Computed values

We ran PET-MAD-S 1.6 (machine-learned potential) on SiO2 (I-42d) and found that its energy relative to the C2221 structure is -3.22 meV/atom.

We ran HSE06 on SrCu2O2 (I41/amd) and found that its theoretical band gap is 3.21 eV. As measured, it has a band gap of 3.3 eV (298 K).

We ran sX-LDA on α-zirconium (+4.5% shear strain between [11-20] and [0001]) and found that its density of states within about 0.2 eV of the Fermi level is 0.836 states/eV per atom and its mean Fermi velocity is 3.736 10⁵ m/s.

We ran PBEsol on CuPt₂Sc (I4/mmm, #139) and found that its density of states within about 0.2 eV of the Fermi level is 0.343 states/eV per atom, its mean Fermi velocity is 6.150 10⁵ m/s, its shear modulus (Hill average) is 76.37 GPa, its Young's modulus (Hill average) is 201.9 GPa, its elastic constant C11 is 257.9 GPa and its elastic constant C12 is 152.0 GPa.

When AuAgCa₂P₂ (C2/m, #12) is calculated with HSE06, the energy of formation is -0.87 eV/atom.

When LiAg4H5 (I4/m) (on the lattice of LiAg4F5) is calculated with PBEsol, the lowest optical phonon at the zone centre (negative if imaginary) is -569.0 cm⁻¹.

We ran PET-OMat-S (machine-learned potential) on MoHfC (Fmmm, #69) (remark: without LO-TO splitting) and found that its top optical phonon is 515 cm-1.

When Mg₃AuPt₂ (P4/mmm, #123) (at 3 GPa) is calculated with PBEsol, the density of states within about 0.2 eV of the Fermi level is 0.238 states/eV per atom.

When HfBa₂S₂Se₂ (I4/mmm, #139) is calculated with PBEsol, the elastic constant C33 is 106.5 GPa, the elastic constant C44 is 19.31 GPa, the Poisson's ratio (Hill average) is 0.281, the longitudinal speed of sound in a polycrystal is 4.164 km/s, the transverse speed of sound in a polycrystal is 2.300 km/s and the elastic Debye temperature is 251.9 K.

When AlMo₂Ti (Ama2, #40) is calculated with r2SCAN, the density is 7.178 g/cm³, the mean distance to the nearest neighbour is 2.542 Å, the lattice constant a is 5.008 Å, the lattice constant b is 6.980 Å, the lattice constant c is 7.062 Å and the mean distance from the Ti site to its 14 nearest neighbours is 2.900 Å.

We ran HSE06 on Ba2PdH4 (I4/mmm) and found that its mean electron mass is 0.61 m_e.

We ran HISS+SOC on Sn₆S₂SeTe₃ (C2/m, #12) (on the lattice of Pb6S2SeTe3) and found that its theoretical band gap is 0.27 eV.

We ran PBEsol on Ir2PdMg3 (Cmmm) and found that its energy of formation is -0.37 eV/atom.

When AlInS₃ (C2/m, #12) is calculated with HSE06+D3(BJ), the volume is 22.2 Å³/atom.

We ran r2SCAN on monoclinic strontium carbide and found that its lattice constant a is 7.041 Å, its lattice constant b is 4.458 Å, its density is 3.207 g/cm³, its mean distance to the nearest neighbour is 1.754 Å and its mean distance from Sr to its 8 nearest neighbours is 2.877 Å. As measured, SrC2 (C2/c) has a = 7.045, b = 4.468, c = 7.684 Å (powder X-ray diffraction, on the paper's own axes). As measured, SrC2 (I4/mmm) has a density of 3.19 g/cm³ (pycnometry).

We ran r2SCAN-L on PbAlRe (P4/nmm, #129) and found that its density of states within about 0.2 eV of the Fermi level is 0.628 states/eV per atom.

We ran r2SCAN on ScHfTaO6 (P42nm) and found that its volume is 12.1 Å³/atom.

We ran r2SCAN on Al₄GaBAs₆ (Cm, #8) (on the lattice of GaAl4BP6) and found that its mean distance to the nearest neighbour is 2.248 Å and its mean distance from the As site to its first shell of neighbours is 2.298 Å.

When Li₂SrTe₂ (I4/mmm, #139) is calculated with PBEsol, the bulk modulus is 34 GPa.

When Hg₂CdSe₂Te (Imm2, #44) is calculated with PBEsol, the bulk modulus is 48 GPa.

When β-selenium dioxide is calculated with rVV10 (remark: without LO-TO splitting), the top optical phonon is 856 cm-1.

When Au₄Pd₆LaBa (Immm, #71) is calculated with MACE-MPA-0 (machine-learned potential), the energy of formation is -0.54 eV/atom.

We ran PBEsol on Al₂BAs₃ (I4̄m2, #119) (+0.75% biaxial strain in the (001) plane) and found that its lowest optical phonon at the zone centre (negative if imaginary) is 81.41 cm⁻¹, its mean lattice thermal conductivity at 300 K is 36.78 W/(m K), its lattice thermal conductivity across the c axis at 300 K is 42.21 W/(m K) and its mean lattice thermal conductivity at 300 K with a single isotope of each element is 37.09 W/(m K).

When Ga₂Ti₄CN (P3̄m1, #164) is calculated with PET-MAD-S 1.6 (machine-learned potential), the energy of formation is -1.12 eV/atom.